DFT results

We ran DD-r2SCANH on calcium chlorite (#12) and found that its excess of the least direct gap over the band gap by DD-r2SCANH is 0.07 eV.
We ran PBEsol on ZnPtYCa (#216) and found that its volume is 21.0 Å³/atom.
When Cd$_3$HgSe$_4$ (#12) (gap: HSE06, wavelength: 589, thickness: 500) is calculated with an independent-particle absorption spectrum (r2SCAN+rVV10, shifted to HSE06's gap), the calculated height of the onset of absorption above the band gap is 0.21 eV, the spread of the onset of absorption between polarisations is 0.18 eV, the absorption coefficient at 589 nm is 0.00 per μm, the limiting solar efficiency of a film 500 nm thick is 15.7 %, the refractive index at 589 nm is 3.22 and the birefringence at 589 nm is 1.020.
We ran isotropic Eliashberg theory in PBEsol on Be$_2$Ti$_2$Ge (#65) and found that its superconducting temperature by isotropic Eliashberg theory is 0.0 K.
When TiHfKN$_3$ (#107) is calculated with r²SCAN, the formation energy is -1.52 eV/atom.
We ran r²SCAN on rubidium tetrafluoroborate (#141) and found that its magnetic moment is 0.00 μB/atom.
When zinc-blende ZnSe (F-43m) is calculated with r²SCAN, the volume is 22.7 Å³/atom. When it is measured, the volume is 22.55 Å³/atom (diffraction).
When TiZr$_2$Pb$_3$O$_9$ (#156) is calculated with phonons at Γ and the response to a field (r2SCAN), the static permittivity, as AMSET was given it is 99.8 and the polar phonon's effective energy is 56 meV.
We ran r²SCAN on ZnIn3 (R-3m) and found that its formation energy is 0.05 eV/atom.
When BiPtBa$_2$ (#225) is calculated with r²SCAN, the density is 8.24 g/cm³, the energy above competing phases is 320 meV/atom, the cohesive energy is 3.75 eV/atom and the states at Fermi level is 0.83 per eV per atom.
When Zr3Bi2Sb (Cmcm) is calculated with r2SCAN+rVV10, the density is 9.20 g/cm³, the energy above competing phases is -9 meV/atom, the cohesive energy is 4.94 eV/atom and the states at Fermi level is 0.56 per eV per atom.
We ran PBEsol on Be$_3$Cu$_2$P (#166) and found that its volume is 10.0 Å³/atom.